formula	symmetry	case	functional	remark	result	expt.
In3GaN4	P-43m	+3.6% biaxial strain in the (110) plane, other dimensions held	GFN1-xTB (tight binding)	-	strain energy 22.70 meV atom⁻¹; average in-plane stress (tensile positive) 5.817 GPa	-
Al2LiNi	Fm-3m, cubic	-	DFT (PBEsol)	-	cell volume per atom 12.4 Å³/atom	-
Sn2WCrS8	-	sheet, +3% biaxial strain in its plane	optB86b-vdW	-	calculated Eg 0.00 eV	-
Mo7N8W	Cm, monoclinic	+3% biaxial (010) strain at constant perpendicular cell length	DFT (PBE)	-	calculated Eg 0.00 eV	-
YScIn2N4	C2	-	PET-OMat-S (machine-learned potential)	-	cell volume per atom 13.1 Å³/atom	-
BaFeGd2Se5	I4/mcm, tetragonal	-	PBE+U	-	net magnetization 2.00 μB per atom	-
BrCo2P	P-6m2, hexagonal	-	DFT (PBE)	-	lowest optical phonon frequency at Γ (imaginary shown as negative) 36.98 cm⁻¹	-
Ge4SSe2Te	Pm, monoclinic	-	DFT-LDA	-	harmonic mean of the directional hole effective masses 0.550 mₑ	-
CdPbTe2	Pmn2_1, orthorhombic	-	HSE06@PBE	-	calculated Eg 1.14 eV	-
rutile GeO2	P4_2/mnm, tetragonal	at 16 GPa	DFT (PBE)	-	calculated Eg 2.03 eV	GeO2 (rutile, P42/mnm) at ambient pressure: band gap 4.68 eV (10 K, optical absorption)
MoN2Ti	P-3m1, trigonal	-	DFT (PBE)	-	formation energy -0.92 eV/atom	-
Al5AsP4	Imm2, orthorhombic	-	HSE06@PBE	-	calculated Eg 2.20 eV	-
TiSi2C3	P3m1	-	r²SCAN+rVV10	-	formation energy 0.34 eV/atom	-
BaO6SrTi2	P4/mmm, tetragonal	-	rigid-ion Morse (force field)	-	cell volume per atom 12.4 Å³/atom	-
cubic O3SrTi	-	[110] axis strained uniaxially by -2%	GW (G₀W₀@PBE)	-	calculated Eg 3.28 eV	unstrained O3SrTi (cubic perovskite, Pm-3m): band gap 3.2 eV
LaAgO2	P-6m2	-1.5% biaxial strain in the (0001) plane	PBEsol+D3	-	electronic density of states at the Fermi level N(EF) 0.061 states/eV per atom	-
SrPd2As2	P4/mmm	-	DFT (PBE)	-	cell volume per atom 20.7 Å³/atom	-
Pt2GeSi	Pmn21	-1.5% uniaxial strain along [010]	PET-OMat-S (machine-learned potential)	-	cell volume per atom 16.0 Å³/atom	-
Mg3O7Zn4	Cm, monoclinic	ordered Cm structure with 52% unlike-atom pairs	PBE0@PBE	-	calculated min. direct gap 4.192 eV	-
MoTe2	-	two-dimensional crystal, biaxially strained in plane by +1%	DFT-LDA	-	average nearest-neighbor distance 2.687 Å; thickness t measured between outermost atomic centres 3.557 Å; distance from tellurium to the closest atom in its first coordination shell 2.687 Å; longest Te–X distance (X = first-shell neighbor) 2.687 Å	-
Pb2RuTaO6	P4/mmm	-	DFT (PBE)	-	net magnetization 0.07 μB per atom	-
CaO6SrTi2	I-42m, tetragonal	-4.5% biaxial (001) strain at constant perpendicular cell length	DFT (PBE)	doubtful	effective mass of electrons 0.91 mₑ	-
GeSbSn2	Cm, monoclinic	-	PET-MAD-S 1.6 (machine-learned potential)	without LO-TO splitting	maximum zone-center phonon frequency (no LO-TO splitting) 152 cm⁻¹	-
Cd5PbSe6	P3m1, trigonal	+2.4% biaxial (0001) strain at constant perpendicular cell length	HSE06@PBE	-	calculated min. direct gap 1.446 eV	-